First-principles data

Calculations on an isolated sheet of bismuth selenide (Bi2Se3) with PBEsol (remark: without LO-TO splitting) yield a highest zone-center phonon frequency of 185 cm⁻¹.
With PET-OMat-S (machine-learned potential), we obtain for rhombohedral ScTlSe2 (space group R-3m) (-3.6% strain along [0001], no Poisson relaxation) (remark: without LO-TO splitting) a highest zone-center phonon frequency of 257 cm⁻¹.
Calculations on rhombohedral In2AlGaS6 (space group R3) with MACE-MPA-0 (machine-learned potential) (remark: without LO-TO splitting) yield a highest zone-center phonon frequency of 331 cm⁻¹.
Calculations on CuPt-ordered In2PAs (+2% biaxial strain parallel to (0001)) with PBEsol (remark: without LO-TO splitting) yield a highest zone-center phonon frequency of 298 cm⁻¹.
Calculations on hexagonal close-packed palladium with MEAM (force field) (remark: without LO-TO splitting) yield a highest zone-center phonon frequency of 191 cm⁻¹.
Calculations on tetragonal niobium phosphide (NbP) (space group I4_1md) (+3% [001] uniaxial strain) with optB88-vdW (remark: without LO-TO splitting) yield a highest zone-center phonon frequency of 368 cm⁻¹. In the lab, unstrained NbP (I41md) shows a highest zone-centre phonon of 391 cm⁻¹ (single crystal, Raman at room temperature).
Calculations on tetragonal TaRu2Al (space group P4/mmm) with PBE (remark: without LO-TO splitting) yield a highest zone-center phonon frequency of 352 cm⁻¹.
With PBE+D3(BJ), we obtain for trigonal hafnium disulfide (HfS2) (space group P-3m1) (same cell size and shape as HfSe2) (remark: without LO-TO splitting) a highest zone-center phonon frequency of 308 cm⁻¹. In the lab, unstrained HfS2 (P-3m1) shows a highest zone-centre phonon of 336 cm⁻¹ (single crystal, Raman scattering).
Calculations on monoclinic SnSi7 (space group Pm) (-0.75% biaxial strain parallel to (100)) with PET-OMat-S (machine-learned potential) (remark: without LO-TO splitting) yield a highest zone-center phonon frequency of 493 cm⁻¹.
With PET-OMat-S (machine-learned potential), we obtain for monoclinic WPtPd2Si4 (space group Pm) (remark: without LO-TO splitting) a highest zone-center phonon frequency of 385 cm⁻¹.
Calculations on rhombohedral YSc2GaN4 (space group R3m) with PBE (remark: without LO-TO splitting) yield a highest zone-center phonon frequency of 615 cm⁻¹.
With Stillinger-Weber (force field), we obtain for rhombohedral Cd5S2SeTe2 (space group R3m) (-2.25% strain along [0001], no Poisson relaxation) (remark: without LO-TO splitting) a highest zone-center phonon frequency of 356 cm⁻¹.
With LDA, we obtain for InGaN2 (space group P-4m2) (remark: without LO-TO splitting) a highest zone-center phonon frequency of 630 cm⁻¹.
With RPBE, we obtain for fluorite-type PtAl2 (space group Fm-3m) (remark: without LO-TO splitting) a highest zone-center phonon frequency of 281 cm⁻¹.
With SevenNet-l3i5 (machine-learned potential), we obtain for rhombohedral Mg3Zn4O7 (space group R3m) (ordered, space group R3m, 29% unlike pairs) (remark: without LO-TO splitting) a highest zone-center phonon frequency of 595 cm⁻¹.
Calculations on rhombohedral Ga4TeSe2S (space group R3m) with PET-OMat-S+D3(BJ) (machine-learned potential) (remark: without LO-TO splitting) yield a highest zone-center phonon frequency of 306 cm⁻¹.
Calculations on Cd2Zn3S3Se2 (space group R3m) with PBEsol (remark: without LO-TO splitting) yield a highest zone-center phonon frequency of 332 cm⁻¹.
Calculations on ScAlN2 (space group R-3m) with PBEsol (remark: without LO-TO splitting) yield a highest zone-center phonon frequency of 680 cm⁻¹.
Calculations on monoclinic Bi2ScAlO6 (space group C2/m) with MACE-MPA-0 (machine-learned potential) (remark: without LO-TO splitting) yield a highest zone-center phonon frequency of 704 cm⁻¹.
Calculations on orthorhombic carbon (C) (space group Cmcm) with LDA (remark: without LO-TO splitting) yield a highest zone-center phonon frequency of 1370 cm⁻¹. In the lab, C (diamond, Fd-3m) shows a highest zone-centre phonon of 1332 cm⁻¹ (single crystal, T2g, Raman).
Calculations on Cu2ZnSnO4 (space group P-3m1) with SevenNet-l3i5 (machine-learned potential) (remark: without LO-TO splitting) yield a highest zone-center phonon frequency of 745 cm⁻¹.
With PET-OMat-S (machine-learned potential), we obtain for rhombohedral CrNiTe2 (space group R3m) (remark: without LO-TO splitting) a highest zone-center phonon frequency of 231 cm⁻¹.
Calculations on rhombohedral NaCuNb2O6 (space group R3) with SevenNet-l3i5 (machine-learned potential) (remark: without LO-TO splitting) yield a highest zone-center phonon frequency of 827 cm⁻¹.
With SevenNet-l3i5 (machine-learned potential), we obtain for BaSrTiSnO6 (space group I-4) (remark: without LO-TO splitting) a highest zone-center phonon frequency of 757 cm⁻¹.
Calculations on HfTi2O6 (space group C222) (on the lattice of GeTi2O6) with PBE (remark: without LO-TO splitting) yield a highest zone-center phonon frequency of 1038 cm⁻¹.
Calculations on orthorhombic MnPdF4 (space group Cmmm) with MACE-MPA-0 (machine-learned potential) (remark: without LO-TO splitting) yield a highest zone-center phonon frequency of 393 cm⁻¹.
Calculations on GaSe (space group C2/m) with SevenNet-0+D3(BJ) (machine-learned potential) (remark: without LO-TO splitting) yield a highest zone-center phonon frequency of 288 cm⁻¹. Measurements on GaSe (ε, P-6m2) find a highest zone-centre phonon of 308 cm⁻¹ (298 K, A1' mode, Raman).
With PBE, we obtain for an isolated sheet of germanium selenide (GeSe) (+3% in-plane biaxial strain) (remark: without LO-TO splitting) a highest zone-center phonon frequency of 235 cm⁻¹.
Calculations on SiGe5N8 (space group Pm) (+1.5% uniaxial strain along [001], other dimensions held) with PBEsol (remark: without LO-TO splitting) yield a highest zone-center phonon frequency of 916 cm⁻¹.
With SevenNet-0+D3(BJ) (machine-learned potential), we obtain for cubic titanium orthosilicate (TiSiO4) (space group F-43m) (remark: without LO-TO splitting) a highest zone-center phonon frequency of 1070 cm⁻¹.
Calculations on rhombohedral CsAuC2N2 (space group R-3) with MACE-MPA-0 (machine-learned potential) (remark: without LO-TO splitting) yield a highest zone-center phonon frequency of 2164 cm⁻¹.
With PBEsol, we obtain for tetragonal lithium indium oxide (+3% biaxial strain parallel to (001)) (remark: without LO-TO splitting) a highest zone-center phonon frequency of 507 cm⁻¹.